When monoclinic Hg2MgZn3S6 (space group Pm) is calculated with r2SCAN, the volume is 22.1 Å³ per atom.
When tetragonal CrCo2PdN (space group P4/mmm) (+2.4% uniaxial strain along [001]) is calculated with LAK, the volume is 12.4 Å³ per atom.
When rhombohedral MgHg5Te6 (space group R32) is calculated with r2SCAN, the volume is 35.8 Å³ per atom.
We ran PBEsol on orthorhombic Co5Cu2 (space group Immm) and found that its volume is 10.7 Å³ per atom.
We ran PBEsol on triclinic C14H18Br2At2N2 (space group P-1) (at 4.5 GPa) and found that its volume is 9.7 Å³ per atom.
We ran rev-vdW-DF2 on tetragonal Cd5Sn3 (space group P4/mmm) and found that its volume is 25.4 Å³ per atom.
When tetragonal TaTiCoIn (space group P4mm) is calculated with LDA (remark: doubtful), the volume is 15.4 Å³ per atom.
We ran LDA on InGaPAs (space group Cm) (+1% uniaxial strain along [001]) and found that its volume is 23.7 Å³ per atom.
We ran MACE-MPA-0 (machine-learned potential) on CsCl-type MgY and found that its volume is 27.6 Å³ per atom. When it is measured, the volume is 27.65 Å³/atom (diffraction).
We ran r2SCAN on tetragonal Ir8CuAg (space group P4/m) and found that its volume is 14.2 Å³ per atom.
We ran PBEsol on trigonal Sn2GeSeTe2 (space group P3m1) (-2% biaxial strain in the (0001) plane) and found that its volume is 27.3 Å³ per atom.
We ran r2SCAN on SrCa4Mg (space group P4/mmm) and found that its volume is 41.4 Å³ per atom.
When CrRhPtPd (space group P4mm) (-3% biaxial strain in the (100) plane) is calculated with r2SCAN, the volume is 13.7 Å³ per atom.
When tetragonal PtPd3Co4 (space group I4/mmm) is calculated with rMS-RPBEl, the volume is 13.2 Å³ per atom.
When Mn3Ge (space group Pm-3m) is calculated with LDA, the volume is 11.3 Å³ per atom.
We ran PBEsol on trigonal Co6PtGe4 (space group P3m1) (+3% biaxial strain in the (0001) plane) and found that its volume is 13.1 Å³ per atom.
When brookite (titania) (+0.75% biaxial strain in the (001) plane) is calculated with Buckingham (force field), the volume is 10.7 Å³ per atom. In the lab, unstrained TiO2 (Pbca) shows a volume of 10.72 Å³/atom (diffraction).
When tetragonal Pb4HgSeTe4 (space group I4/mmm) is calculated with SCAN+rVV10, the volume is 32.2 Å³ per atom.
We ran LDA on orthorhombic ordered TiBr2.5Cl0.5 (space group Amm2) and found that its volume is 25.2 Å³ per atom.
We ran GFN1-xTB (tight binding) on Cu8Si (space group I4/mmm) and found that its volume is 13.9 Å³ per atom.
When 1T-tantalum(IV) telluride (space group P-3m1) is calculated with SCAN+rVV10, the volume is 27.0 Å³ per atom. When TaTe2 (C2/m) is measured, the volume is 26.32 Å³/atom (diffraction).
We ran r2SCAN+D3(BJ) on C16H11BrO (space group P21/c) (at 0.5 GPa) and found that its volume is 9.9 Å³ per atom. In experiments on C16H11BrO (P21/c) at ambient pressure, the volume is 10.64 Å³/atom (153 K, diffraction).
When trigonal CsGeSbBr6 (space group P312) is calculated with r2SCAN, the volume is 41.4 Å³ per atom.
When monoclinic ordered Si0.75Ge0.25C (space group Cm) (Cm order with 33% unlike pairs) is calculated with GFN1-xTB (tight binding), the volume is 11.5 Å³ per atom.
We ran r2SCAN+D3(BJ) on orthorhombic ReMo3S8 (space group Imm2) and found that its volume is 17.8 Å³ per atom.
We ran r2SCAN on tetragonal LaFeSnN (space group P4/nmm) (spins ferromagnetic) and found that its volume is 18.6 Å³ per atom.
We ran r2SCAN on rhombohedral BaAl2GeO6 (space group R-3) and found that its volume is 13.1 Å³ per atom.
When orthorhombic Ba2HgSbBi (space group Cmc21) (-0.75% biaxial strain in the (001) plane) is calculated with r2SCAN, the volume is 39.0 Å³ per atom.
We ran r2SCAN on orthorhombic Ti2VSi3 (space group Amm2) (+1% biaxial strain in the (010) plane) and found that its volume is 14.0 Å³ per atom.
We ran r2SCAN on tetragonal CuAuLi8 (space group I41/a) (-0.5% biaxial strain in the (001) plane) and found that its volume is 15.9 Å³ per atom.
We ran HSE06 on Cu2Sb-type manganese aluminum germanide (space group P4/nmm) (remark: doubtful) and found that its volume is 16.5 Å³ per atom. As measured, it has a volume of 15.15 Å³/atom (diffraction).
When Y4GaScN6 (space group C2/m) is calculated with PBEsol, the volume is 13.1 Å³ per atom.